Computed values

SrBiCuS<sub>3</sub> in No. 63 | PBEsol | calculated density 5.756 g/cm3 | average distance from each atom to its closest neighbor 2.536 Å | lattice parameter along the a axis 3.953 Å | b 12.81 Å | c lattice constant 10.40 Å | mean bond length between the Bi site and its 6 nearest neighbours 2.792 Å
chalcopyrite AgInSe2 in I-42d | PBE+D3(BJ) | mean atomic volume 28 Å3/atom [experiment: volume 27.27 Å³/atom (diffraction)]
LuAuAl in F-43m | r2SCAN | calculated bandgap 0.0 eV
BaTaO<sub>3</sub> in No. 194 | PBEsol | DOS near E<sub>F</sub> (about ±0.4 eV) 0.224 states/eV per atom
BaZr<sub>3</sub>O<sub>6</sub> in No. 123 | PBEsol | mean atomic volume 14 Å3/atom
TiVO<sub>4</sub> in No. 119 | LAK | DOS near E<sub>F</sub> (about ±0.2 eV) 0.564 states/eV per atom | spin polarization P close to the Fermi level 100 % | largest single-site spin moment (m<sub>max</sub>) 1.064 Bohr magnetons
TiMo<sub>6</sub>Al in No. 200, uniaxially strained by +3% along [111] | RPBE | DOS near E<sub>F</sub> (about ±0.2 eV) 0.744 states/eV per atom | E<sub>strain</sub> 8.067 meV/atom | uniaxial tensile stress (negative in compression) 5.396 GPa
Al<sub>4</sub>O<sub>4</sub>TeSe in No. 65 | r2SCAN | DOS near E<sub>F</sub> (about ±0.2 eV) 0.125 states/eV per atom